Computed values

1. Si4GeSn3 in R3m, +2% biaxial strain in the (0001) plane: PBEsol theoretical band-gap energy 0.00 eV
2. ZrTi2PtO in I4/mcm, tetragonal: LDA theoretical band-gap energy 0.00 eV
3. paratellurite (TeO2), under biaxial strain of -3% in the (110) plane, other dimensions fixed: HISS theoretical band-gap energy 4.61 eV; vs experiment: unstrained TeO2 (P41212): band gap 3.58 eV (powder, 295 K, diffuse reflectance)
4. Mg2PdAg in Fm-3m, cubic: WC theoretical band-gap energy 0.00 eV
5. 4H-SnS2: r²SCAN0 theoretical band-gap energy 3.02 eV; vs experiment: band gap 2.22 eV (4-layer polytype, optical absorption)
6. NaMg2AlS4 in I-42m, tetragonal: HSE12s theoretical band-gap energy 4.56 eV
7. CaNiC in P42/mmc, tetragonal, with the lattice vectors of CaNiN: PBEsol+DMFT theoretical band-gap energy 0.00 eV
8. Rb2MgZnSTe2 in Cm, monoclinic, with the lattice vectors of K2MgZnSTe2: HSE06 theoretical band-gap energy 3.16 eV
9. Al2AsSb in Pmn21, orthorhombic: HISS+SOC theoretical band-gap energy 1.63 eV
10. CaMgS2O8 in R-3, rhombohedral: evGW0@r²SCAN theoretical band-gap energy 9.77 eV
11. CaAgZnAl2 in Imm2, orthorhombic: HSE06 theoretical band-gap energy 0.00 eV
12. MoN2 in P6422: RS-DDH+SOC theoretical band-gap energy 0.75 eV